crystal; space group; case; theory; result; expt.
Ba2MgPtO6; Fm-3m; -; r²SCAN; unit-cell parameter a 8.086 Å; -
RhMg₂Sr; Cmcm, #63; In_Mg, 1 in 16; r²SCAN; "unit-cell parameter a 4.337 Å; lattice parameter b 11.23 Å; unit-cell parameter c 8.027 Å; average distance from the dopant site to its 6 nearest neighbors 2.904 Å; change in cell volume per atom -0.144 %"; -
Sn₂TaS₂Se₄; P3m1, #156; Cl_S (next to 3 Ta), 1 in 8; r2SCAN+D3(BJ); "unit-cell parameter a 3.689 Å; unit-cell parameter c 18.43 Å; average distance from the dopant site to its 3 nearest neighbors 2.801 Å; change in cell volume per atom 1.260 %"; -
Cs2UO4; I4/mmm; V substituting for U, 1 in 5; GGA-PBEsol; "unit-cell parameter a 4.483 Å; unit-cell parameter c 14.38 Å; average distance from the dopant site to its 2 nearest neighbors 1.688 Å; change in cell volume per atom 1.985 %"; -
SnSSe; F4̄3m, #216; Cl_S, 1 in 16; r²SCAN; "unit-cell parameter a 10.70 Å; average distance from the dopant site to its 3 nearest neighbors 2.795 Å; change in cell volume per atom -0.003 %"; -
Ni₄PdCo₂Fe; P4̄m2, #115; -; r²SCAN; "unit-cell parameter a 3.617 Å; unit-cell parameter c 6.965 Å"; -
lithium orthoantimonate; P2/c, #13; -; HSE06; "unit-cell parameter a 5.117 Å; lattice parameter b 6.079 Å; unit-cell parameter c 5.109 Å; calculated density 4.551 g/cc; mean nearest-neighbour distance 1.994 Å; lattice angle β of the conventional cell 108.5 deg"; a = 5.146, b = 6.079, c = 5.129 Å (single crystal, 293 K, single-crystal X-ray diffraction, on the paper's own axes)
RhIrY₂; Fm3̄m, #225; Au_Ir, 1 in 8; r²SCAN; "unit-cell parameter a 6.852 Å; average distance from the dopant site to its 8 nearest neighbors 3.021 Å; change in cell volume per atom 0.919 %"; -